NiPdP₄ (No. 2) by r²SCAN+rVV10 => density ρ 5.13 g cm⁻³, signed distance to the hull of all other phases (positive above) 27 meV per atom, cohesive energy of the solid 4.37 eV/atom
Zr5Bi3S (P63/mcm) by r²SCAN+rVV10 => density ρ 9.40 g cm⁻³, signed distance to the hull of all other phases (positive above) 3 meV per atom, cohesive energy of the solid 5.32 eV/atom, D(EF) 0.46 per eV per atom
In₁₅SnSi₇O₃₆(PO₄) (No. 6) by r²SCANh => formation energy per atom -2.19 eV/atom
NiTc2O8 (P213) by r²SCAN+U => Li insertion capacity 17 mAh/g
Au2MnAl (Fm-3m) by DFT (r2SCAN) => formation energy per atom -0.37 eV/atom
AcO (P3m1), (0001) surface by r²SCAN+rVV10 => γ_surf 0.35 J/m^2
KPa2ScP4 (R-3m) by DFT (r2SCAN) => shear modulus of elasticity 36 GPa, elastic modulus 90 GPa
Zr₂SnN (No. 194) by DFT (r2SCAN) => net magnetic moment μ 0.00 μ_B/atom
Cs2Li3WAs3Se (Pc), (10-2) surface by DFT (r2SCAN) => γ_surf 0.38 J/m^2
Mn₂FeCr₅N₈ (No. 123) by DFT (r2SCAN) => formation energy per atom -0.66 eV/atom
half-Heusler NbCoSn, Hᵢ by DFT (r2SCAN) => H binding energy (one added atom) -1.04 eV, relaxation volume of one H interstitial 3.1 Å³, change in total magnetization of the cell upon insertion of one H atom 0.00 μ_B
Mo2Ir2N (P63/mmc) by DFT (r2SCAN) => density ρ 15.31 g cm⁻³, signed distance to the hull of all other phases (positive above) 42 meV per atom, cohesive energy of the solid 6.46 eV/atom, D(EF) 0.44 per eV per atom
Ti₈SnO (No. 20) by DFT (r2SCAN) => formation energy per atom -0.71 eV/atom
Pt2As (P63/mmc), (0001) surface by DFT (r2SCAN) => γ_surf 1.22 J/m^2
Gd₇Cu₁₅AuTaO₃₂ (No. 1) by r²SCAN+U => K0 172 GPa
ordered ScAs₀.₅P₀.₅ (No. 166) by DFT (r2SCAN) => shear modulus of elasticity 65 GPa, elastic modulus 159 GPa
Co₂ReO₄(OH)₃ (No. 147) by r²SCAN+U+rVV10 => volume per atom 12.2 Å³/atom
Y₁₃Ir₃O₂₄ (No. 148) by hybrid DFT (HSE06) => calculated band gap including spin-orbit coupling 3.65 eV, density ρ 6.34 g cm⁻³, signed distance to the hull of all other phases (positive above) 20 meV per atom
Cu2NiGe (Pmmn), (010) surface by the study of adsorption in HSE06 (starting from r²SCAN's structures) => hybrid-DFT (HSE06) adsorption energy for *H -0.52 eV
Cs₂TiSi₂Te₆ (No. 12) by r²SCAN+rVV10 => net magnetic moment μ 0.00 μ_B/atom
Nb₂₀Co₃Pt₆Al (No. 10) by DFT (r2SCAN) => shear modulus of elasticity 96 GPa, elastic modulus 250 GPa
Ba3NTe (Cmcm) by DFT (r2SCAN) => volume per atom 35.2 Å³/atom
ZrSiAs (No. 129) by DFT (r2SCAN) => net magnetic moment μ 0.00 μ_B/atom
Tl₂Cd₅Te₈ (No. 119) by r²SCAN+rVV10 => calculated VBM–CBM gap 0.39 eV
zinc chloride (No. 122) by hybrid DFT (HSE06) => volume per atom 28.9 Å³/atom; vs measured: ZnCl2 (P21/c): volume = 25.33 Å³/atom (diffraction)
MgTi₂B₆ (No. 12) by DFT (r2SCAN) => formation energy per atom -0.79 eV/atom
KSr₄Ti₂Ta₆Ru₁₆Sn₈ (No. 139) by r²SCAN+rVV10 => formation energy per atom -0.48 eV/atom
ordered Ba₀.₅Sr₀.₅I₂ (No. 10) by hybrid DFT (HSE06) => calculated VBM–CBM gap 4.41 eV
Sc₅Ge₂N₄ (No. 99), nonmagnetic calculation by DFT (r2SCAN) => density ρ 4.58 g cm⁻³, cohesive energy of the solid 5.78 eV/atom, D(EF) 0.309 per eV per atom
Sr2NiSbO6 (I4/m) by DFT (r2SCAN) => shear modulus of elasticity 72 GPa, elastic modulus 187 GPa
Na4CaPbIn2SeS7 (Pm), neutral In vacancy by DFT (r2SCAN) => total magnetic moment change ΔM upon vacancy formation 0.00 μ_B
Sc8C3O5 (P4132) by DFT (r2SCAN) => density ρ 4.23 g cm⁻³, signed distance to the hull of all other phases (positive above) 4 meV per atom, cohesive energy of the solid 6.79 eV/atom, D(EF) 0.19 per eV per atom